Compound	Space group	System	Method	Remark	Computed bandgap [eV]	observed
AgCuGa2Te3S	#8	+3% biaxial strain in the (001) plane, other dimensions held	HSE06 hybrid DFT	-	0.39	-
Cu2GeS3	#44	+2.4% uniaxial strain along [001], other dimensions held	r2SCAN meta-GGA	-	0.00	unstrained Cu2GeS3 (Cc): band gap 1.59 eV (exciton photoluminescence)
InGa3P2Sb2	#6	-	DFT (PBEsol)	-	0.00	-
Rb2NaInF6	#87	-	revPBE0	doubtful	8.45	-
Sc2InN3	P-3m1	-3.6% biaxial strain in the (0001) plane, other dimensions held	GW (G₀W₀@r2SCAN)	-	1.88	-
Li2LaS3	P-3m1	-	DFT (PBEsol)	-	0.00	-
In3GaAlN5	#160	+3% biaxial strain in the (10-10) plane	DFT (PBEsol)	-	0.00	-
CdSiF6	R-3	-2% biaxial strain in the (10-10) plane	DD-PBE0	-	11.35	-
Cs2MgH4	#139	-1.2% biaxial strain in the (100) plane	HISS	-	4.48	-
Ti2N2Se	#164	on the lattice of Hf2N2Se	LAK	-	0.00	-
NbCoSi	F-43m	-	DFT (PBEsol)	-	0.84	-
Nb3TiMo4	#123	-	rMS-RPBEl	-	0.00	-